First-principles data

LaYPd2In4 (space group Amm2), (010) surface, 4.6 Å film by hybrid DFT (HSE06) → vacuum work function 3.9 eV
Ti₆C₂N (space group #136) by DFT (r2SCAN) → C33 416.9 GPa, C44 121.0 GPa, VRH Poisson's ratio 0.243, longitudinal wave velocity of the polycrystalline aggregate 8.870 km s⁻¹, polycrystalline transverse sound velocity 5.165 km s⁻¹, Debye temperature from elastic wave velocities 728.7 K
intermetallic Y₂Rh₂In (space group #12) by hybrid DFT (HSE06) → DOS within ~0.4 eV of EF 0.483 states/eV per atom
MgBi2O6 (space group P42/mnm), (001) surface, 14.7 Å film by DFT (r2SCAN) → theoretical Eg (direct) 0.480 eV [expt.: bulk MgBi2O6 (P42/mnm): optical gap = 1.61 eV (diffuse reflectance)]
BaCrS₃ (barium chromium sulfide) (space group #194) by hybrid DFT (HSE06) → DOS within ~0.4 eV of EF 0.189 states/eV per atom, spin polarisation in the vicinity of the Fermi level 60.72 %, largest atomic spin magnetic moment 2.352 μ_B
Ca5Pd2 (space group C2/c), (001) surface, 7.6 Å film by hybrid DFT (HSE06) → theoretical bandgap 0.0 eV
intermetallic Ba₂Pt₂Al(112̄0) surface (space group #166), 6.5 Å film by hybrid DFT (HSE06) (remark: doubtful: it includes the strain energy of another functional's geometry) → surface energy γ 0.6 J/m^2
SnSSe (space group #24), As(Se), 10% As by hybrid DFT (HSE06) → theoretical maximum bandgap in the neighbourhood of the Fermi energy 1.837 eV, theoretical gap between the highest occupied and lowest unoccupied levels 1.837 eV, net μ_spin per cell 1 μ_B, largest atomic spin magnetic moment 0.546 μ_B [expt.: SnSSe (alloy, P-3m1): band gap = 1.59 eV (nanostructure, diffuse reflectance)]
YCu4Zn2 (space group I4/mmm), (101) surface, 11.6 Å film by DFT (r2SCAN) → surface energy γ 1.6 J/m^2
InNiGe (indium nickel germanide) (space group #216), neutral Ge(In), 24-atom cell by DFT-LDA → DOS within ~0.4 eV of EF 0.388 states/eV per atom
intermetallic HfAuAg(110) surface (space group #123), 9.9 Å film by DFT (r2SCAN) → theoretical bandgap 0.0 eV
MoN (space group P63/mmc), Au substituting for Mo (site 2 of 2), 1 in 16 by DFT (PBEsol) → substitution energy 5.6 eV
Fe₂TlS₂ (iron thallium sulfide) (space group #139), neutral S(Tl), 25-atom cell, from the pure elements by r²SCAN+SOC → formation energy E_f 0.3 eV
Zr2PS2 (space group R-3m), I substituting for S, 1 in 14 by DFT-LDA → DOS within ~0.4 eV of EF 0.336 states/eV per atom
intermetallic YbHg₃(0001) surface (space group #194), 9.9 Å film by mBEEF → DOS within ~0.2 eV of EF 0.545 states/eV per atom
SbAuF₆ (space group #2), Cl(F) (site 2 of 3), 1 in 24 by MS-B86bl (remark: doubtful: it includes the strain energy of another functional's geometry) → substitution energy 1.1 eV
intermetallic Ta₅Nb₆Pd (space group #71), neutral V(Nb) (next to 1 Pd and 7 Ta), 24-atom cell by vdW-DF-cx → DOS within ~0.4 eV of EF 1.111 states/eV per atom
WV₂O₆ (tungsten vanadium oxide) (space group #136), Al(V), 1 in 8 by DFT (r2SCAN) → DOS within ~0.4 eV of EF 0.301 states/eV per atom, spin polarisation in the vicinity of the Fermi level 98.45 %, net μ_spin per cell 14 μ_B, largest atomic spin magnetic moment 1.574 μ_B
Sr₂Sc₂Bi₂S (strontium scandium bismuth sulfide) (space group #139), (100) surface plane, 9.7 Å film by hybrid DFT (HSE06) (remark: doubtful: it includes the strain energy of another functional's geometry) → surface energy γ 0.6 J/m^2
intermetallic AuIn(001) surface (space group #63), 6.4 Å film by hybrid DFT (HSE06) → DOS within ~0.2 eV of EF 0.414 states/eV per atom
intermetallic LuCd, (110) surface slab, about 13 Å thick, with Hg for the outermost Cd by hybrid DFT (HSE06) → DOS within ~0.2 eV of EF 0.460 states/eV per atom
Ti₂Ni₂GeSi(010) surface (space group #26), 14.0 Å film by BEEF-vdW → theoretical bandgap 0.0 eV
sudovikovite (platinum(IV) selenide), Ta(Pt), 1 in 18 by rVV10 → substitution energy -0.2 eV
intermetallic Fe₃PtNi₄ (space group #139), Co(Pt), 1 in 4 by PET-OMat-S (machine-learned potential) → substitution energy 0.4 eV
intermetallic Mg₅PdCu₄(110) surface (space group #123), 6.6 Å film by DFT (r2SCAN) → nearest-neighbor distance averaged over all atoms 2.641 angstrom, film thickness (nucleus to nucleus) 4.607 angstrom, min. internuclear distance 2.556 angstrom
Sb2AsS2 (space group C2/m), Be substituting for As, 1 in 6 by r²SCAN+D3(BJ) → substitution energy 1.7 eV
SiGe₃N₄O₂ (space group #1), neutral V(N) (site 4 of 4), 30-atom cell by hybrid DFT (HSE06) → theoretical maximum bandgap in the neighbourhood of the Fermi energy 1.794 eV, theoretical gap between the highest occupied and lowest unoccupied levels 1.445 eV, net μ_spin per cell 1 μ_B, largest atomic spin magnetic moment 0.255 μ_B
CdGa₂GeO₆(001) surface (space group #15), 10.5 Å film by DFT (r2SCAN) → theoretical Eg (direct) 2.289 eV
FeNi2 (space group Cmcm) by MACE-MPA-0 (machine-learned potential) → softest optical mode frequency at q = 0 (negative if unstable) 150.2 cm⁻¹
D024 TiPt₃ (space group #194) by PET-OMat-S (machine-learned potential) → V/N 15 Å^3/atom [expt.: TiPt3 (P-3m1): volume = 14.61 Å³/atom (diffraction)]
intermetallic Ag₁₄MnAu (space group #2) by PET-OMat-S (machine-learned potential) → formation enthalpy 0.0 eV/atom
intermetallic CaAg₂ (space group #74), Zr(Ca), 1 in 8 by hybrid DFT (HSE06) (remark: doubtful) → substitution energy 1.9 eV